PBEsol+D3(BJ) predicts that a 2D sheet of GaSe (keeping the GaS lattice) has a computed smallest direct gap of 2.746 eV.
GW (G₀W₀@PBEsol) gives wurtzite BrLi a computed smallest direct gap of 7.479 eV. As measured, BrLi (rock salt, Fm-3m) has a band gap of 7.6 eV (mostly low-temperature values).
HSE06@PBE gives MgO2Zn (P3m1) (+1.6% strain applied along the [0001] axis) a computed smallest direct gap of 3.250 eV. When MgO2Zn (alloy, P63mc) is measured, the band gap is 4.5 eV (film).
HSE06@PBE gives LiNaNb2O6 (Cmmm) a computed smallest direct gap of 3.988 eV.
r²SCAN+D3(BJ) gives CdPbSSe (R3m) (under 4 GPa pressure) a computed smallest direct gap of 1.285 eV.
r2SCAN gives N8SiTi5 (F-43m) a computed smallest direct gap of 0.728 eV.
rSCAN predicts that Se3SnTl2 (P-1) has a computed smallest direct gap of 1.016 eV. As measured, Se3SnTl2 (Pnma) has a band gap of 1.3 eV.
PBEsol predicts that O6Pb2SnZr (Pmm2) has a computed smallest direct gap of 2.379 eV.
PBE predicts that GeN2OSi (P21) (under biaxial strain of +0.75% in the (100) plane) has a computed smallest direct gap of 3.507 eV.
HSE06 gives hexagonal CdTe a computed smallest direct gap of 1.403 eV. Experiment gives CdTe (P63mc) a band gap of 1.47 eV (film, UV-Vis absorption).
PBEsol gives zircon-type LuO4P (I41/amd) (under 15 GPa pressure) a computed smallest direct gap of 6.565 eV. As measured, LuO4P (I41/amd) at ambient pressure has an optical gap of 8.6 eV (host exciton creation energy).
HSE06@PBE gives Ba3ZrHf2O9 (P4/mmm) (+3% uniaxial strain along [001], other dimensions held) a computed smallest direct gap of 5.366 eV.
PBE+D3(BJ) gives Ba2OSe (P3m1) a computed smallest direct gap of 2.200 eV.
PBEsol0 gives Cd3SSeTe (P3m1) a computed smallest direct gap of 1.163 eV.
HSE06@PBE gives a sheet of GaN a computed smallest direct gap of 3.725 eV.
PBEsol predicts that orthorhombic La2O5Ti (+2.4% strain applied along the [100] axis) has a computed smallest direct gap of 3.545 eV.
HSE06@PBE gives AsB6 (R-3m) a computed smallest direct gap of 3.429 eV. Experimentally, AsB6 (R-3m) has a smallest direct gap of 3.46 eV (film, room-temperature spectroscopic ellipsometry).
r²SCAN0 predicts that BInN2 (Cm) has a computed smallest direct gap of 2.904 eV.
GW (G₀W₀@PBE) gives O2Si (P3121) (under 5 GPa pressure) a computed smallest direct gap of 9.119 eV. In experiments on O2Si (P42/mnm) at ambient pressure, the optical gap is 8.75 eV (single crystal, 290 K, optical absorption threshold).
PBE0@PBE gives GeO8Si2Sn (Imm2) (under 5 GPa pressure) a computed smallest direct gap of 5.521 eV.
PBE0 gives O4SiSn (C2) (keeping the GeSiO4 lattice) a computed smallest direct gap of 5.084 eV.
PBE gives a 2D sheet of GeSe a computed smallest direct gap of 0.893 eV.
GFN1-xTB (tight binding) gives MoS4W (Pm) (under biaxial strain of +1.5% in the (001) plane) a computed smallest direct gap of 1.567 eV. Experiment gives unstrained MoS4W (alloy, P63/mmc) a smallest direct gap of 1.92 eV (80 K, reflectance).
PBEsol gives Hg3MgSe4 (Pm) (keeping the MgHg3S4 lattice) a computed smallest direct gap of 0.202 eV.